Calculated properties

1. rhombohedral CoIn2TiO6 (space group R3), +2.25% biaxial strain in the (0001) plane: HSE12s maximum local spin moment 2.762 Bohr magnetons
2. orthorhombic V2WC2 (space group Cmc21): DFT (r2SCAN) (remark: doubtful: two programs disagree under PBEsol) spectral reflectance at 589 nm 56.47 %, Im(ñ) at 589 nm 3.427, Im(ñ) at 193 nm 2.349
3. monoclinic V5Pd7 (space group C2/m): PBEsol+DMFT calculated VBM–CBM gap 0.00 eV
4. triclinic C6H22Br4N2Sn (space group P-1), at 4 GPa: DFT (LDA) m_e* 1.05 m_0
5. AlZn2SbO6 (space group R3): RPA@r2SCAN (remark: doubtful: it includes the strain energy of another functional's geometry) formation enthalpy -2.09 eV atom⁻¹
6. orthorhombic CoCu3 (space group Pmmn): SevenNet-l3i5 (machine-learned potential) (remark: not the ground state) bulk elastic modulus 190 GPa
7. tetragonal LaPd2GeSb (space group P4/nmm): hybrid DFT (HSE06) calculated VBM–CBM gap 0.00 eV
8. tetragonal Ca2CoO3Br (space group P4/nmm): rVV10 shear modulus (VRH average) 37.96 GPa, polycrystalline Young's modulus (Hill) 93.84 GPa, stiffness matrix element C11 183.4 GPa, stiffness matrix element C12 52.47 GPa, stiffness matrix element C13 27.85 GPa, stiffness matrix element C33 53.45 GPa
9. ZrNbO4 (space group Pmmm), on the lattice of ZrTiO4: r2SCAN+rVV10 calculated VBM–CBM gap 0.00 eV
10. tetragonal NiAl4 (space group I4/m): PET-OMat-S (machine-learned potential) cell volume per atom 14.6 Å³/atom
11. tetragonal La2SbSe (space group P4/mmm): DFT (r2SCAN) near-Fermi-level density of states (DOS, window half-width ≈ 0.4 eV) 0.462 states/eV per atom, energy relative to the R-3m ordering 13.39 meV per atom
12. tetragonal K2LiAg3V2O8 (space group P-4), -2% biaxial strain in the (001) plane: GW (G0W0@r2SCAN) calculated lowest direct bandgap 3.449 eV
13. tetragonal Cu2InBS4 (space group I-4): WC calculated VBM–CBM gap 1.08 eV
14. Ta4VCo5 (space group P4/mmm): MACE-MPA-0 (machine-learned potential) stiffness matrix element C44 63.02 GPa, Poisson's ratio from the Hill-averaged bulk and shear moduli 0.390, longitudinal sound velocity v_l (polycrystalline) 4.475 km/s, polycrystalline transverse sound velocity 1.898 km/s, elastic Debye temperature θ_D 267.0 K
15. orthorhombic ordered GaTe0.5Se0.5 (space group Ima2): hybrid DFT (HSE06) calculated lowest direct bandgap 0.514 eV [lab value: GaTe0.5Se0.5 (alloy, monoclinic, C2/m): band gap = 1.8 eV (nanostructure, photoluminescence)]
16. monoclinic C4Cl6 (space group C2/m): DD-PBE0 calculated VBM–CBM gap 7.67 eV
17. trigonal PbHgS2 (space group P3m1), at 2 GPa: DFT-PBEsol cell volume per atom 28.3 Å³/atom
18. tetragonal UAuAs2 (space group P4/nmm): DFT-PBEsol cell volume per atom 19.1 Å³/atom
19. cubic TiMo (space group Fd-3m): DFT (r2SCAN) calculated density 7.518 g/cm3, mean nearest-neighbor separation 2.743 Å, length of lattice vector a 6.334 Å, mean distance d_avg of the 8 nearest atoms from the Ti site 2.743 Å
20. Ag4In4S6TeSe (space group P1): hybrid DFT (HSE06) calculated VBM–CBM gap 1.29 eV
21. SrLaRu2Pb2 (space group P4mm): PBEsol+DMFT largest long-lived d-shell local moment in the paramagnetic state 0.095 Bohr magnetons, largest instantaneous d-shell moment m_inst 1.485 Bohr magnetons, quasiparticle mass enhancement factor m*/m_b 1.096
22. Heusler Co2FeGe (space group Fm-3m): DFT (LDA) near-Fermi-level density of states (DOS, window half-width ≈ 0.2 eV) 1.423 states/eV per atom, ⟨v_F⟩ 1.893 10⁵ m/s, degree of spin polarisation around E_F -71.47 %, shear modulus (VRH average) 40.67 GPa, polycrystalline Young's modulus (Hill) 115.2 GPa, stiffness matrix element C11 233.4 GPa
23. cubic Sn4GaS8 (space group F-43m): PET-OMat-S (machine-learned potential) cell volume per atom 24.6 Å³/atom
24. D022 NbAl3, +1% biaxial strain in the (110) plane: hybrid DFT (HSE06) calculated VBM–CBM gap 0.00 eV [lab value: unstrained NbAl3 (phase not stated): band gap = 0 eV (metallic, no gap)]
25. CsMnFeO6 (space group P-31m): DFT-PBEsol (remark: not the ground state) near-Fermi-level density of states (DOS, window half-width ≈ 0.4 eV) 0.439 states/eV per atom, degree of spin polarisation around E_F 26.52 %, maximum local spin moment 1.380 Bohr magnetons
26. monoclinic NbW2Mo8 (space group C2/m), -1.6% biaxial strain in the (010) plane: SevenNet-0 (machine-learned potential) cell volume per atom 16.1 Å³/atom
27. tetragonal ScHfAs (space group P4/nmm): DFT-PBEsol near-Fermi-level density of states (DOS, window half-width ≈ 0.2 eV) 0.824 states/eV per atom, shear modulus (VRH average) 53.89 GPa, polycrystalline Young's modulus (Hill) 139.0 GPa, stiffness matrix element C11 144.2 GPa, stiffness matrix element C12 95.83 GPa, stiffness matrix element C13 73.71 GPa
28. orthorhombic GeAsSe (space group Pnna), +1.5% biaxial strain in the (001) plane: r2SCAN+D3(BJ) (remark: doubtful) hole eff. mass (directional harmonic avg.) 0.670 m_0
29. triclinic C9H5N (space group P-1): DFT (LDA) hole eff. mass (directional harmonic avg.) 3.023 m_0
30. hexagonal YNi3B2 (space group P6/mmm): DFT (r2SCAN) formation enthalpy -0.46 eV atom⁻¹
31. triclinic C14H6Mn2O6 (space group P-1): HSE06+D3 calculated lowest direct bandgap 3.952 eV
32. orthorhombic TaTe3Se (space group Ama2): DFT-PBEsol formation enthalpy -0.34 eV atom⁻¹